Within PW91, ordered In0.5Ga0.5P (P3m1, trigonal) (+3.6% uniaxial strain along [0001]) is found to have an average volume per atom of 24.2 A^3/atom.

B3N2P (I-4m2) was studied in DFT (PBE) (remark: doubtful), where its harmonic average of the effective mass of holes over crystal directions equals 0.288 m0.

ordered CdS0.5Se0.5 (P-4m2, tetragonal) (-0.8% biaxial strain in the (001) plane) was studied in DFT (PBEsol), where its ε_zz (z normal to the (001) plane) equals 1.159 %.

wurtzite BP (at 16 GPa) was studied in PET-OMAD-S (machine-learned potential) (remark: without LO-TO splitting), where its highest Γ-point phonon frequency equals 863 cm-1. Experiment gives BP (zinc blende, F-43m) at ambient pressure a highest zone-centre phonon of 794 cm⁻¹ (300 K, Raman scattering).